PET-OMat-S (machine-learned potential) predicts that tetragonal Mn₃Ir₃Sn₂ intermetallic in P4mm, #99 has a bulk modulus of 124 GPa. r²SCAN predicts that orthorhombic NbAl intermetallic in Cmmm, #65 has a bulk modulus of 154 GPa. r²SCAN+rVV10 gives tetragonal KMnBi intermetallic in P4/nmm, #129 a bulk modulus of 26 GPa. PET-OMAD-S (machine-learned potential) predicts that rhombohedral Hg₃Zn₂Se₂Te₃ in R3m, #160 has a bulk modulus of 46 GPa. GFN1-xTB (tight binding) predicts that monoclinic PbSi₅C₂Ge₄ in Cm, #8 has a bulk modulus of 89 GPa. SevenNet-0 (machine-learned potential) gives cubic HfPd₅ intermetallic in F4̄3m, #216 a bulk modulus of 150 GPa. DFT-LDA predicts that tetragonal Sn₂Zn₂Se₃Te in P4/mmm, #123 has a bulk modulus of 66 GPa. GFN1-xTB (tight binding) predicts that orthorhombic TaW₂MoS₈ (tantalum tungsten molybdenum sulfide) in Pmm2, #25 has a bulk modulus of 61 GPa. GFN1-xTB (tight binding) gives tungstenite (WS₂) in P6₃/mmc, #194 (remark: doubtful: it relaxed to a cell whose proportions differ from the given one's by over 8%) a bulk modulus of 63 GPa. In the lab, it shows a bulk modulus of 61 GPa. GGA-PBE gives trigonal GeSi₃C₄ in P3m1, #156 (same cell size and shape as SnSi₃C₄) a bulk modulus of 140 GPa. PET-MAD-S 1.6+D3(BJ) (machine-learned potential) gives rhombohedral BiSbSeTe₂ in R3m, #160 a bulk modulus of 32 GPa. MACE-MPA-0 (machine-learned potential) gives tetragonal HfTa₂Nb₂N₅ (hafnium tantalum niobium nitride) in I4mm, #107 a bulk modulus of 335 GPa. MEAM (force field) gives cubic Al in Fm3̄m, #225 a bulk modulus of 80 GPa. Experiment gives it a bulk modulus of 76 GPa (polycrystal, average value). SevenNet-0 (machine-learned potential) gives orthorhombic TaOSe in Cmmm, #65 a bulk modulus of 145 GPa. PET-OMAD-S (machine-learned potential) predicts that hexagonal Mg₄PI₅ in P6̄2m, #189 has a bulk modulus of 24 GPa. r²SCAN+D3(BJ) predicts that wurtzite InSb has a bulk modulus of 46 GPa. In experiments on InSb (zincblende, F-43m), the bulk modulus is 47.4 GPa. PET-OMat-S (machine-learned potential) predicts that In2ScAlN4 in R3m has a bulk modulus of 186 GPa. GGA-PBEsol gives rutile HfO₂ in P4₂/mnm, #136 a bulk modulus of 222 GPa. Experiment gives HfO2 (PbCl2 type, Pnma) a bulk modulus of 340 GPa. GGA-PBE gives zinc-blende NbN in F-43m a bulk modulus of 227 GPa. Measurements on NbN (hexagonal epsilon, P63/mmc) find a bulk modulus of 373 GPa (ceramic, 300 K, ultrasonic measurements). MACE-MPA-0+D3(BJ) (machine-learned potential) gives triclinic In₂SeS in P1̄, #2 a bulk modulus of 43 GPa. SevenNet-l3i5 (machine-learned potential) gives orthorhombic TiNbO₄ (titanium niobium oxide) in Imm2, #44 a bulk modulus of 103 GPa. MACE-MPA-0 (machine-learned potential) predicts that CdMn2ZnTe4 in Pm has a bulk modulus of 38 GPa. PET-OMat-S (machine-learned potential) predicts that tetragonal SnSi₅ (tin silicide) in I4̄m2, #119 has a bulk modulus of 75 GPa. GGA-PBE predicts that rhombohedral YAlN₂ (yttrium aluminum nitride) in R3̄m, #166 has a bulk modulus of 186 GPa.